Computed values

rhombohedral SrAsH (space group R3m, rhombohedral), on the lattice of SrPH by HSE06 -> calculated band gap E_g 1.16 eV
CoPd3 (space group P4/mmm), -2% biaxial strain in the (001) plane by HSE06 -> average DOS within approximately ±0.2 eV of the Fermi level 0.327 states/eV per atom, spin polarisation near the Fermi level -29.75 %, largest on-site spin moment 2.490 μB, total energy per atom referenced to zero strain 5.881 meV per atom, avg. in-plane stress (+ = tension) -4.236 GPa; vs experiment: unstrained CoPd3 (phase not stated): ordered moment = 2 μB (for Co, neutron diffraction)
monoclinic TiGeN2O (space group Cc, monoclinic) by PBEsol -> lowest optical phonon frequency at Γ (imaginary shown as negative) 129.2 cm^-1
BeMgCd2TeSe3 (space group Cm) by PBEsol+D3 (remark: doubtful: it includes the strain energy of another functional's geometry) -> mixing enthalpy with respect to P-42m BeMgCd2Te4 and P-42m BeMgCd2Se4 15.61 meV per atom
monoclinic Mg5CdS6 (space group C2/m, monoclinic) by PBEsol -> calculated band gap E_g 1.98 eV
In4AuSb4As (space group Imm2) by MACE-MPA-0 (machine-learned potential) -> E_f -0.07 eV per atom
rhombohedral Sc3InGaN5 (space group R3m, rhombohedral) by r2SCAN -> E_f -1.30 eV per atom
hexagonal LiSrP (space group P-6m2, hexagonal) by SG4 -> V/N 21.8 Å3/atom
tetragonal YZrAs (space group P4/nmm, tetragonal) by HSE06 -> V/N 22.2 Å3/atom
Mg3GeSe4 (space group I-42m), on the lattice of Mg3SnSe4 by HISS -> calculated direct band gap 2.775 eV
orthorhombic MgZn2Ge3 (space group Cmmm, orthorhombic) by r2SCAN -> E_f 0.20 eV per atom
rhombohedral Rb2AuI (space group R-3m, rhombohedral) by PBEsol -> elastic modulus C33 14.34 GPa, elastic modulus C44 8.96 GPa, Voigt-Reuss-Hill Poisson ratio ν_VRH 0.299, polycrystalline longitudinal sound velocity 1.958 km/s, transverse elastic wave velocity in the polycrystal 1.049 km/s, Debye temperature Θ_D from the average sound velocity 98.33 K
Ba2CaB2Se4S2 (space group P-1) by r²SCAN+rVV10 (remark: doubtful: it includes the strain energy of another functional's geometry) -> mixing enthalpy with respect to C2/m Ba2CaB2S6 and C2/m Ba2CaB2Se6 0.303 meV per atom
tetragonal La2Ru2GeSi (space group P4mm, tetragonal), at 8 GPa by HSE06 -> V/N 19.9 Å3/atom
tetragonal MgAu2Sn (space group P4/mmm, tetragonal) by SevenNet-l3i5 (machine-learned potential) -> E_f -0.32 eV per atom
cubic InSbO4 (space group F-43m, cubic) by SevenNet-0 (machine-learned potential) (remark: without LO-TO splitting) -> highest optical phonon frequency at Γ 918 cm^-1
BaMoO4 (space group Cmcm), on the lattice of SrMoO4 by HSE06 -> calculated direct band gap 5.331 eV; vs experiment: unstrained BaMoO4 (scheelite, I41/a): optical gap = 4.3 eV (powder, solid-state synthesis at 900 C, crystallite size 154 nm, UV-Vis absorption)
trigonal BaLaNi2P2 (space group P-3m1, trigonal), on the lattice of BaLaNi2As2 by HSE06 -> average DOS within approximately ±0.2 eV of the Fermi level 0.263 states/eV per atom
Cu3Au-type Pt3Sn by revTPSS -> average DOS within approximately ±0.4 eV of the Fermi level 0.340 states/eV per atom
monoclinic Al2In2PAs3 (space group C2/m, monoclinic) by HSE06 -> V/N 19.9 Å3/atom
monoclinic AlInGa2N2As2 (space group Pm, monoclinic), +4.5% biaxial strain in the (001) plane, other dimensions held by r2SCAN -> mean nearest-neighbor separation 2.170 Å, shortest Ga nearest-neighbour distance 1.989 Å, largest Ga–ligand distance in the first coordination shell 2.087 Å
tetragonal LiGaS2 (space group I-42d, tetragonal) by MACE-MPA-0 (machine-learned potential) (remark: without LO-TO splitting) -> highest optical phonon frequency at Γ 358 cm^-1
VRh2Ag (space group Ama2) by PBEsol -> Debye temperature Θ_D from the average sound velocity 386.7 K
trigonal PbSe (space group P3m1, trigonal) by r²SCAN+rVV10 -> V/N 30.7 Å3/atom; vs experiment: PbSe (Fm-3m): volume = 28.71 Å³/atom (diffraction)